Simulation summary

At the GGA-PBEsol level, low cristobalite (silica) shows a wavenumber of the lowest-lying optical phonon at the Brillouin zone centre (negative if imaginary) of 43.92 cm^-1, a mean electronic dielectric constant ε_∞ of 2.252, a long-wavelength index of refraction (isotropic average) of 1.501 and an extraordinary minus ordinary refractive index of -0.004. As measured, SiO2 (P41212) has an electronic permittivity of 2.21 (in the basal plane), a refractive index of 1.484 (low-cristobalite, at 589 nm, 298 K, synthetic, mean index, white light, immersion) and a size of the birefringence of 0.003 (β-cristobalite (low), at 589 nm). According to GGA-PBEsol, InGaS₂Se (Cm) has a Voigt–Reuss–Hill shear modulus of 15.48 GPa, a modulus of elasticity (Hill average) of 39.50 GPa, a polycrystalline Poisson's ratio ν (Hill average) of 0.276, a speed of sound (longitudinal, polycrystalline) of 3.344 km s⁻¹ and a speed of sound (shear waves, polycrystal) of 1.860 km s⁻¹. At the DFT-LDA level, PbHg₂ZnTe₄ (P4̄m2) (remark: doubtful: it includes the strain energy of another functional's geometry) shows a formation energy from the elements of -0.13 eV atom⁻¹. According to GGA-PBEsol, iridium diboride (Pmmn) has a DOS within ~0.2 eV of E_F of 0.273 states/eV per atom, a Voigt–Reuss–Hill shear modulus of 102.7 GPa, a modulus of elasticity (Hill average) of 276.2 GPa, a polycrystalline Poisson's ratio ν (Hill average) of 0.345, a speed of sound (longitudinal, polycrystalline) of 5.882 km s⁻¹ and a speed of sound (shear waves, polycrystal) of 2.863 km s⁻¹. According to r2SCAN meta-GGA, Fe₅CoNi (Cm) (-3% equibiaxial strain in (100)) has a DOS within ~0.2 eV of E_F of 0.644 states/eV per atom, a spin polarization around the Fermi energy of -61.49 %, a highest spin moment of any atom of 2.873 μ_B, a ΔE vs. the undeformed cell of 21.94 meV per atom and a direction-averaged in-plane stress σ_ip (positive for tension) of -9.799 GPa. According to PET-OMAD-S (machine-learned potential), Pb₃YTe₄ (Cmmm) (remark: doubtful: it relaxed to a cell whose proportions differ from the given one's by over 8%; without LO-TO splitting) has a highest-frequency Γ mode without LO–TO splitting of 135 cm^-1. According to r2SCAN0, Rb₂SiH₆ (Fm3̄m) (-1% equibiaxial strain in (111)) has a calculated band gap of 4.18 eV. According to GGA-PBEsol, Sc4RuNi2Zn (R-3m) (remark: doubtful: the k-mesh, or the interpolation on it, may be too coarse) has a DOS within ~0.2 eV of E_F of 0.599 states/eV per atom.